DFT results

| Compound | Space group | Case | Theory | Remark | Result | measured |
|---|---|---|---|---|---|---|
| orthorhombic Au2RbPSe4 | I222 | +2.25% (001) biaxial strain | rev-vdW-DF2 | - | average electron effective mass 0.35 mₑ | - |
| MgZrRhIn | F-43m | - | PBEsol+DMFT | - | long-time d-shell moment in the paramagnet (maximum over sites) 0.001 μB; largest instantaneous d-electron local moment 1.102 μB | - |
| Ag2Cd2InGa | Pm | - | PET-OMAD-S (machine-learned potential) | - | average volume per atom 19.3 A^3/atom | - |
| trigonal Ir-Pt compound Ir2Pt7 | P-31m | - | SevenNet-0 (machine-learned potential) | - | VRH shear modulus G 47.59 GPa; VRH Young's modulus 134.5 GPa; C11 340.6 GPa; C12 222.6 GPa; C13 210.5 GPa; C33 351.4 GPa | - |
| monoclinic Sc2V2O7 (scandium vanadium oxide) | C2/m | ferromagnetic | r²SCAN | - | a 6.263 Å; b 8.944 Å; c-axis lattice parameter 5.103 Å; density ρ 3.583 g/cc; avg. NN distance rNN 1.846 Å; angle between the a and c axes of the conventional cell 99.94 deg | - |
| scheelite-type lead tungstate | I41/a | - | r²SCAN | - | hole effective mass mh* harmonically averaged over directions 1.424 mₑ | - |
| orthorhombic KMnNiF6 (potassium manganese nickel fluoride) | Imma | - | PBE+U | - | largest local magnetic moment (spin contribution) 3.840 μB | - |
| trigonal PbTeWO6 | P3 | - | PBEsol | - | incompressibility 53 GPa | - |
| In2Al2As3Sb | R3m | - | PBEsol | - | average volume per atom 27.0 A^3/atom | - |
| trigonal Hf2Mo3N4 (hafnium molybdenum nitride) | P-3m1 | - | PET-OMat-S (machine-learned potential) | without LO-TO splitting | highest-frequency Γ mode without LO–TO splitting 540 1/cm | - |
| TaCoSi | Cmcm | - | PBEsol | - | incompressibility 250 GPa | - |
| trigonal CdZnO2 (cadmium zinc oxide) | P3m1 | -1% uniaxial strain parallel to [1-100] | r²SCAN | - | strain energy 0.341 meV atom⁻¹; σ (uniaxial, tension positive) -0.760 GPa | - |
| trigonal TaSnPtS6 (tantalum tin platinum sulfide) | P3m1 | - | r²SCAN+rVV10 | - | E_form -0.75 eV atom⁻¹ | - |
| tetragonal Zr-Ti-Cu compound Zr2TiCu3 | P4/mmm | - | r²SCAN+rVV10 | - | calculated bandgap energy 0.00 eV | - |
| Sr2HgPAs | Cmc21 | - | HSE06 | - | calculated bandgap energy 0.91 eV | - |
| Sc2Se3 | R-3 | - | SevenNet-l3i5 (machine-learned potential) | - | E_form -1.70 eV atom⁻¹ | - |
| orthorhombic SnZn2GeN4 | Pmn21 | +1.5% (010) biaxial strain | DD-r²SCANH | - | calculated Eg (direct) 1.836 eV | - |
| GaAl3SbAs3 | P3m1 | - | PBEsol | - | lowest Γ-point phonon frequency excluding acoustic modes (imaginary reported as negative) 43.95 1/cm | - |
| rhombohedral SrLa2TiO6 (strontium lanthanum titanium oxide) | R-3 | - | r²SCAN | - | θD^el 393.3 K | - |
| face-centered cubic platinum | - | - | PBEsol | - | incompressibility 285 GPa | bulk modulus 278 GPa |
| trigonal Al3B3Sb4As2 | P3m1 | - | MN15-L | - | calculated bandgap energy 0.00 eV | - |
| orthorhombic Pd-Au-Cu-Sn compound Pd4AuCuSn2 | Pmmm | -1.5% (001) biaxial strain | LDA | - | calculated bandgap energy 0.00 eV | - |
| cubic Ru3Ge (ruthenium germanide) | Fm-3m | - | GAM | doubtful: the cell is unstable against strain in DFT | VRH shear modulus G 56.91 GPa; VRH Young's modulus 156.8 GPa; C11 224.8 GPa; C12 206.8 GPa; C44 149.4 GPa; Poisson's ratio νH in the Hill approximation 0.377 | - |
| trigonal Pt3Pd4Ge4 (platinum palladium germanide) | P3m1 | - | AM05 | - | DOS near EF (about ±0.4 eV) 0.299 states/eV per atom | - |